First-principles data

At the DFT-LDA level, PbSnSe₂ in Pmm2, no. 25 shows a max. Γ phonon freq. (computed cell) of 142.0 1/cm. At the GGA-PBE level, a neutral Ge vacancy defect (Vac(Ge)) in GeSi₂O₆ in C2, no. 5 (supercell size: 36 atoms) shows a net spin magnetization integrated over the cell of 3.999 Bohr magnetons and a maximum spin magnetic moment on a single atom of 0.736 Bohr magnetons. According to MACE-MPA-0 (machine-learned potential), the hexagonal H₄NF(101̄0) surface (3.8 Å thin film) has a surface formation energy of 0.32 J m-2. At the r2SCAN meta-GGA level, NbWMo₂S₈ in Pm, no. 6 (remark: doubtful: it includes the strain energy of another functional's geometry) shows a ΔEf of -1.02 eV atom⁻¹. According to rev-vdW-DF2, a sheet of MoSSe in Cm (1 layer) has an effective mass of electrons of 0.57 m_0. At the GGA-PBEsol level, NiAl₅ in P2/m, no. 10 (remark: without LO-TO splitting) shows a top zone-centre optical mode of 393 1/cm. At the HSE06@PBE level, Pd₃P₂S₈ in P3̄m1, no. 164 shows a calculated minimum direct band gap of 2.720 eV. At the r2SCAN+rVV10 level, a neutral Ti vacancy defect (Vac(Ti)) in delta-TiH₂ in Fm3̄m, no. 225 (titanium-rich, 48 atoms/cell) (remark: doubtful: it includes the strain energy of another functional's geometry) shows an E_f of 2.33 eV. At the GGA-PBEsol level, a (110) film of WSi2 (about 9 Å thick, with Nb for the outermost W) shows an average nearest-neighbor distance ⟨dNN⟩ of 2.578 Å, a height difference Δz between the highest and lowest atoms of 6.889 Å and a distance from a substituent to the closest unsubstituted atom of the slab of 2.605 Å. At the TPSS level, Au4Pb2As2PSb in Cm shows an average DOS within approximately ±0.4 eV of the Fermi level of 0.367 states/eV per atom. According to DFT-LDA, neutral Cl on the C site (Cl(C)) in GaCCl in P3̄m1, no. 164 (24-atom supercell, elemental reference states) (remark: doubtful: it includes the strain energy of another functional's geometry) has an E_f of 0.07 eV. At the rev-vdW-DF2 level, a neutral Mo interstitial (Moᵢ) in ordered W₀.₅Mo₀.₅S₀.₅Se₁.₅ in P3m1, no. 156 (supercell size: 24 atoms) shows a maximum atomic displacement in the host lattice of 1.025 Å. According to GGA-PBE, the (010) surface of Ca2PbO4 in Pbam (14.6 Å film) has an ionization energy of 4.74 eV. According to GGA-PBE, the GeSi₄C(010) surface in Cm, no. 8 (3.6 Å thin film) has a surface formation energy of 0.91 J m-2. According to GGA-PBE, the ordered Sn₀.₅Si₀.₅O₂(010) surface in Cmmm, no. 65 (13.0 Å thin film) has an E_vac − E_CBM of 5.91 eV. According to PBE+SOC, the GaAs(110) surface (10.0 Å thin film) (remark: doubtful: it includes the strain energy of another functional's geometry) has a surface formation energy of 0.60 J m-2. When the (110) surface of GaAs (F-43m) is measured, the surface energy is 0.76 J/m² ((110) face, fracture surface energy). At the LAK level, the Si(001) surface (film thickness: 20.5 Å, termination: H) shows an E_vac − E_CBM of 3.68 eV. At the WC level, the ZnPb(110) surface in Pm3̄m, no. 221 (12.9 Å thin film) shows an average DOS within approximately ±0.2 eV of the Fermi level of 0.502 states/eV per atom. At the PET-OMAD-S (machine-learned potential) level, ordered PbS₀.₈Se₀.₂ in I4/mmm, no. 139 shows an incompressibility of 53 GPa. According to revPBE+D3(BJ), the (11-20) surface of CaZn2As2 in P-3m1 (8.4 Å film) has an ionization energy of 3.91 eV. According to HSE06 hybrid DFT, a neutral O vacancy defect (Vac(O)) (site 8 of 8) in ordered Zr₀.₂₅Ti₀.₇₅O₂ in P1, no. 1 (supercell size: 24 atoms) has a calculated widest gap in the density of states around EF of 2.792 eV and a calculated energy separation between the highest filled and lowest empty states of 1.146 eV. At the GGA-PBE level, the Sr₂LaTaAs₄(100) surface in C2/m, no. 12 (7.1 Å thin film) shows an average nearest-neighbor distance ⟨dNN⟩ of 2.801 Å, a distance between the top and bottom atomic planes of the slab of 6.117 Å and a minimum nearest-neighbour distance of 2.658 Å. At the GGA-PBEsol level, N incorporated on the O sublattice (N(O)) (site 1 of 4) in ScTaO₄ in Pc, no. 7 (6.25% N-doped) shows a calculated widest gap in the density of states around EF of 2.070 eV and a calculated energy separation between the highest filled and lowest empty states of 0.625 eV. At the MS2 level, Pt₃In₇ in Im3̄m, no. 229 shows an average DOS within approximately ±0.4 eV of the Fermi level of 0.261 states/eV per atom. At the rSCAN level, an ultrathin sheet of PtS₂ in P3̄m1, no. 164 (3 layers thick) shows an ionization energy of 5.68 eV. According to PBE0@PBE, a thin (110)-oriented layer of CsCl (approximately 8 Å thick) has a calculated energy band gap of 6.32 eV. According to MACE-MPA-0 (machine-learned potential), HfTi2 in C2/m has a ΔEf of 0.03 eV atom⁻¹. At the MACE-MPA-0 (machine-learned potential) level, the GaAlO₃(100) surface in Pmn2₁, no. 31 (7.7 Å thin film) (remark: doubtful: the cells may differ in a second way, such as a distortion that only some of them made, so their differences needn't come from the stated change) shows a surface formation energy of 1.06 J m-2. At the PET-MAD-S 1.6+D3(BJ) (machine-learned potential) level, Sb4SeS3I4 in Pm shows a ΔEf of -0.52 eV atom⁻¹. At the r2SCAN meta-GGA level, a neutral Rh vacancy defect (Vac(Rh)) in RhPt in R3̄m, no. 166 (rhodium-rich, 32 atoms/cell) shows an E_f of 1.21 eV. At the GGA-PBE level, KCu2VSe4 in Ama2 shows a lattice parameter a of 7.744 Å, a lattice parameter b of 18.91 Å and a lattice parameter c of 5.623 Å. Measurements on KCu2VSe4 (Ama2) find a = 7.58, b = 18.484, c = 5.565 Å (293 K, diffraction, on the paper's own axes). According to GGA-PBEsol, FeCoNiPt in Imm2 has a calculated energy band gap of 0.00 eV.